First-principles data

Compound; Symmetry; Method; Remark; ΔEf [eV atom⁻¹]; lab value
A15 Mo3Ge; Pm-3n, #223; DFT (PBEsol); -; -0.21; formation enthalpy = -21 kJ/mol
IBrCl2; P-1, #2; rVV10; -; -0.49; -
GaIn2BP4; Amm2; DFT (PBEsol); -; -0.07; -
TaLiO2; P6_3/mmc, #194; r2SCAN+D3(BJ); -; -2.63; -
SnInTi4C2; P-6m2, #187; PET-MAD-S 1.6 (machine-learned potential); -; -0.83; -
Nb6VZr5; Imm2, #44; DFT (PBEsol); -; 0.10; -
strontium metaplumbate; C2/m, #12; r2SCAN meta-GGA; -; -1.86; SrPbO3 (Pnma): formation enthalpy = -949.4 kJ/mol (powder, 298.15 K, isoperibol solution calorimetry in 6M HCl)
Pd3Eu2; Immm, #71; r2SCAN meta-GGA; -; -0.73; -
ordered Sr0.5Ca0.5Ga; Amm2, #38; WC; -; -0.51; -
Ir2TiCaGe; I-4m2, #119; revTPSS; -; -0.60; -
Ga2FeMn; Fm-3m, #225; DFT (PBEsol); -; -0.10; -
GaCdAsS; R3m, #160; DFT (PBEsol); -; -0.47; -
BeCuP; F-43m; r2SCAN meta-GGA; -; -0.16; -
BaZnGe; P63/mmc; HSE06 hybrid DFT; doubtful: it includes the strain energy of another functional's geometry; -0.55; -
In2AlP2Sb; P3m1; HSE06 hybrid DFT; -; -0.28; -
Zr3Se4TeS; Cm, #8; r2SCAN+rVV10; -; -1.53; -
Pt2Ti2GeSi; P-4m2, #115; DFT-LDA; doubtful: it includes the strain energy of another functional's geometry; -0.93; -
ZrTiNb2N4; Pmm2; MACE-MPA-0 (machine-learned potential); -; -1.40; -
CrCaOTe; Pmn2_1, #31; r2SCAN meta-GGA; doubtful; -1.65; -
Cs4Li4Te3S; I4mm; DFT (PBEsol); -; -1.11; -
Ra2YBiO6; C2/m; r2SCAN meta-GGA; -; -2.62; -
V3ZrTi4C4; R3m, #160; r2SCAN meta-GGA; -; -0.63; -
Ag3TaSSe3; R3m; PET-MAD-S 1.6+D3(BJ) (machine-learned potential); -; -0.46; -
ZrAgZn; P-6m2; HSE06 hybrid DFT; doubtful: it includes the strain energy of another functional's geometry; -0.14; -
RhPSe; P2_13, #198; DFT-LDA; -; -0.74; -
AlCo2La2Si; P4mm, #99; PET-OMat-S (machine-learned potential); -; -0.51; -
ZnKP; P4/nmm, #129; DFT (PBEsol); -; -0.42; -
PSN; P4/mmm, #123; r2SCAN meta-GGA; -; -2.52; -
CdAu2SiS4; I-42m, #121; DFT-LDA; -; -0.36; -
ordered Si0.5Sn0.5; P-4m2, #115; r2SCAN meta-GGA; -; 0.16; -
Sn2S3Se; Pm; vdW-DF-cx; -; -0.51; -
AgPtTi; P4/nmm, #129; r2SCAN meta-GGA; -; -0.57; -